{"formula": "SrAg₂ (110)", "sg": "Imma, orthorhombic", "case": "10.3 Å slab", "xc": "PBE+D3(BJ)", "DOS within ~0.2 eV of EF [states/eV per atom]": 0.463}
{"formula": "β-FeB", "sg": "Pnma, orthorhombic", "expt.": "ordered moment = 1.1 μB (for Fe, 4 K, magnetisation)", "xc": "DFT-PBE", "DOS within ~0.2 eV of EF [states/eV per atom]": 0.797, "spin polarization near EF [%]": -68.77, "maximum site-projected spin moment [μ_B]": 1.241}
{"formula": "Ti₂Al₅", "sg": "R-3m, rhombohedral", "case": "substitutional Si on the Al site (site 1 of 3), doped with 5% silicon", "xc": "DFT-PBEsol", "DOS within ~0.4 eV of EF [states/eV per atom]": 0.648}
{"formula": "W (111)", "sg": "Im-3m, cubic", "case": "12.9 Å slab", "expt.": "W (Im-3m): mean surface energy = 2.9 J/m² (crystal-vapor)", "xc": "RPBE", "remark": "doubtful: it includes the strain energy of another functional's geometry", "γ_surf [J/m^2]": 3.6}
{"formula": "ordered CdSe₀.₅Te₀.₅ (11-20)", "sg": "P3m1, trigonal", "case": "6.6 Å slab", "xc": "DFT-PBEsol", "calculated minimum direct band gap [eV]": 1.761}
{"formula": "Li₂ClF (110)", "sg": "P4/mmm, tetragonal", "case": "11.9 Å slab", "xc": "DFT-PBE", "remark": "doubtful: the cells may differ in a second way, such as a distortion that only some of them made, so their differences needn't come from the stated change", "γ_surf [J/m^2]": -0.1}
{"formula": "B20 NiSi", "sg": "P213", "case": "(001) surface, 8.9 Å film", "xc": "DFT-PBE", "remark": "doubtful: the average over energy may be far from the value at the Fermi level itself, and can even change the other way", "DOS within ~0.2 eV of EF [states/eV per atom]": 0.329}
{"formula": "TeSe₅", "sg": "P1, triclinic", "case": "substitutional Sb on the Se site (site 1 of 5), doped with 10% antimony", "xc": "DFT-PBEsol", "unit-cell edge length a [Å]": 4.055, "length of lattice vector b [Å]": 6.619, "unit-cell parameter c [Å]": 6.635, "average nearest-neighbor distance at the 2-coordinate dopant site [Å]": 2.726, "relative change in volume per atom [%]": 0.475}
{"formula": "In₄Ga₄As₄Bi₃Sb", "sg": "R3m, rhombohedral", "xc": "PET-OMat-S (machine-learned potential)", "Voigt–Reuss–Hill shear modulus [GPa]": 23.46, "Hill Young's modulus EH [GPa]": 59.17, "elastic constant C11 [GPa]": 78.47, "elastic constant C12 [GPa]": 28.17, "elastic constant C13 [GPa]": 18.28, "elastic constant C33 [GPa]": 85.21}
{"formula": "ordered Sn₀.₅Si₀.₅O₂ (110)", "sg": "I4₁/amd, tetragonal", "case": "4.6 Å slab", "xc": "PBE+D3(BJ)", "calculated energy band gap [eV]": 1.7}
{"formula": "CuPt-ordered In₀.₅Ga₀.₅As (11-20)", "case": "10.4 Å slab", "expt.": "In0.5Ga0.5As (alloy, F-43m): band gap = 0.72 eV (polycrystal, 300 K, direct, n = 5e16 to 2.5e18 cm-3, photoconductivity)", "xc": "PBE+D3(BJ)", "calculated minimum direct band gap [eV]": 0.804}
{"formula": "TaN (10-10)", "sg": "P6₃/mmc, hexagonal", "case": "10.1 Å slab", "xc": "DFT-PBE", "γ_surf [J/m^2]": 1.7}
{"formula": "ordered Ge₀.₅Si₀.₅O₂", "sg": "Cmmm, orthorhombic", "xc": "PBE+D3(BJ)", "calculated minimum direct band gap [eV]": 3.174}
{"formula": "FePt2Ni", "sg": "Pmmm", "case": "(110) surface, 8.6 Å film", "xc": "DFT-PBE", "calculated energy band gap [eV]": 0.0}
{"formula": "MoReS₄", "sg": "Cm, monoclinic", "xc": "vdW-DF-cx", "DOS within ~0.2 eV of EF [states/eV per atom]": 0.440}
{"formula": "ordered TiSi₀.₅Ge₀.₅ (100)", "sg": "Pmn2₁, orthorhombic", "case": "9.2 Å slab", "xc": "BLYP", "DOS within ~0.2 eV of EF [states/eV per atom]": 0.583}
{"formula": "GeP", "sg": "C2/m", "case": "sheet, 1 layer", "xc": "PBE+D3(BJ)", "ΔHf [eV atom⁻¹]": 0.1}
{"formula": "Ti₃MoAl₈", "sg": "Amm2, orthorhombic", "case": "neutral C at an interstitial site, 36-atom supercell, elemental reference states", "xc": "MS2", "remark": "doubtful: it includes the strain energy of another functional's geometry", "E_f [eV]": 0.4}
{"formula": "B6N3Sb2P", "sg": "P31m", "xc": "PBE+rVV10L", "DOS within ~0.4 eV of EF [states/eV per atom]": 0.154}
{"formula": "MgSnSb₂", "sg": "R3m, rhombohedral", "case": "substitutional Bi on the Sn site, site fraction 1/7", "xc": "MS2", "remark": "doubtful", "DOS within ~0.4 eV of EF [states/eV per atom]": 0.213}
{"formula": "fluorite-type SrCl2", "sg": "Fm-3m", "case": "neutral Sr vacancy, 24-atom cell", "xc": "PBE+D3", "net spin magnetic moment per cell [μ_B]": 1.915, "maximum site-projected spin moment [μ_B]": 0.178}
{"formula": "ordered Cs₀.₅Rb₀.₅Cl", "sg": "P4/mmm, tetragonal", "case": "substitutional Se on the Cl site, site fraction 1/16", "xc": "DFT-PBEsol", "unit-cell edge length a [Å]": 5.653, "unit-cell parameter c [Å]": 4.023, "average nearest-neighbor distance at the 8-coordinate dopant site [Å]": 3.522, "relative change in volume per atom [%]": 1.073}
{"formula": "InGa₂Al₄PAs₆", "sg": "Cm, monoclinic", "xc": "DFT (LDA)", "calculated energy band gap [eV]": 0.7}
{"formula": "ordered In₀.₅Al₀.₅P₀.₅As₀.₅ (11-20)", "sg": "P3m1, trigonal", "case": "8.1 Å slab", "xc": "PBE+D3", "remark": "doubtful: it includes the strain energy of another functional's geometry", "γ_surf [J/m^2]": 0.6}